formula, symmetry, case, functional, remark, result, expt.
TaNb3N4, P-6m2, "(11-20) surface, 7.4 Å film", PBEsol, -, surface energy γ 2.9 J/m2, -
tetragonal LaRu2Si2(101), "I4/mmm, tetragonal", thickness t = 11.7 Å, PBE, -, density of states within about 0.2 eV of the Fermi energy 0.650 states/eV per atom, -
rhombohedral PdZn, "R-3m, rhombohedral", "neutral Zn on the Pd site, Pd-rich limit, 32-atom supercell", PET-OMAD-S (machine-learned potential), -, E_form 1.4 eV, -
rhombohedral ordered InTe0.5Se0.5, "R3m, rhombohedral", "sheet, 1-layer", r2SCAN+D4, doubtful, electron affinity 4.0 eV, -
WTe2, -, "Re substituting for W in a sheet, 1 in 12", LDA, -, workfunction 3.8 eV, -
tetragonal HfSnO4(110), "I4_1/amd, tetragonal", thickness t = 9.6 Å, PBE0@PBE, -, computed minimum direct band gap 4.349 eV, -
tetragonal NiAgCu2(100), "I-4m2, tetragonal", thickness t = 3.7 Å, LDA, -, density of states within about 0.2 eV of the Fermi energy 0.637 states/eV per atom, -
monoclinic Sn4Si4C5Ge3, "Pm, monoclinic", -, r2SCAN+SOC, -, density of states within about 0.4 eV of the Fermi energy 0.118 states/eV per atom, -
wurtzite InSb, P63mc, "(10-10) surface, 15.9 Å film", LDA, -, electron affinity 4.4 eV, InSb (phase not stated): electron affinity 4.59 eV (77 K)
trigonal Ti3CN2, "P-3m1, trigonal", "S at the N position, 1/8 substitution", SCAN, doubtful: the cell isn't fully relaxed, density of states within about 0.4 eV of the Fermi energy 0.355 states/eV per atom, -
tetragonal BiSbV2O8, "P422, tetragonal", -, r²SCAN, -, hole effective mass (harmonic mean over directions) 0.353 mₑ; frequency of the highest optical mode at Γ in the computed cell 784.9 cm-1, -
trigonal SrZn2Sb2, "P-3m1, trigonal", -, r²SCAN, doubtful, density of states within about 0.2 eV of the Fermi energy 0.017 states/eV per atom, -
monoclinic PdSeS, "P2_1/c, monoclinic", -, PBEsol, -, atomic volume 20 Å^3/atom, -
monoclinic ordered Si0.5Ge0.375Sn0.125, "Pm, monoclinic", "neutral interstitial Si, biaxial ε∥ = +0.75%, (100) plane in the ordered lattice's basis, cell size 32 atoms", HSE06, doubtful, cell spin magnetic moment 0.251 μB; maximum atom-resolved spin moment 0.040 μB, -
AlB2-type chromium diboride(11-20), -, thickness t = 4.4 Å, r²SCAN, -, computed VBM–CBM gap 0.0 eV, "bulk CrB2 (P6/mmm): band gap 0 eV (a metal, no gap)"
monoclinic Li8Ge2SO7, "Pm, monoclinic", -, vdW-DF, -, electron effective mass 0.56 mₑ, -
gold, -, "(110) film, roughly 13 angstroms thick", PBE, -, workfunction 5.0 eV, -
Mo2SSe2Te, P3m1, -, HSEsol, -, computed largest gap near EF 0.807 eV; computed energy gap between occupied and unoccupied states 0.807 eV, -
trigonal NbMoSSe3, "P3m1, trigonal", "Br at the Se position (site 1 of 3), 1/12 substitution", PBE+D3(BJ), -, unit-cell parameter a 3.319 angstrom; unit-cell parameter c 12.34 angstrom; ⟨d⟩ from the doped site to its 3 NNs 2.584 angstrom; ΔV/V (per-atom volumes) -0.828 %, -
Nb2W3, Fmmm, "(010) surface, 9.0 Å film", PBEsol, -, average distance from each atom to its closest neighbor 2.710 angstrom; slab thickness between the outermost nuclei 6.817 angstrom; shortest interatomic contact 2.652 angstrom, -
BN, P-6m2, "sheet, 4 layers", HSE06, -, computed minimum direct band gap 5.819 eV, "BN (hexagonal (h-BN), P63/mmc): smallest direct gap 6.45 eV (film, doped, 300 K, photocurrent excitation spectroscopy)"
CuInSe2, P3m1, "neutral H interstitial, 36-atom cell, from the pure elements", PBE, -, E_form 0.6 eV, -
monoclinic HfZrTiN3, "C2, monoclinic", "F at the N position (site 2 of 3), 1/15 substitution", PBE, -, density of states within about 0.4 eV of the Fermi energy 0.405 states/eV per atom, -
PtZnSn2, P-3m1, "(11-20) surface, 8.8 Å film", PET-MAD-S 1.6 (machine-learned potential), -, surface energy γ 0.9 J/m2, -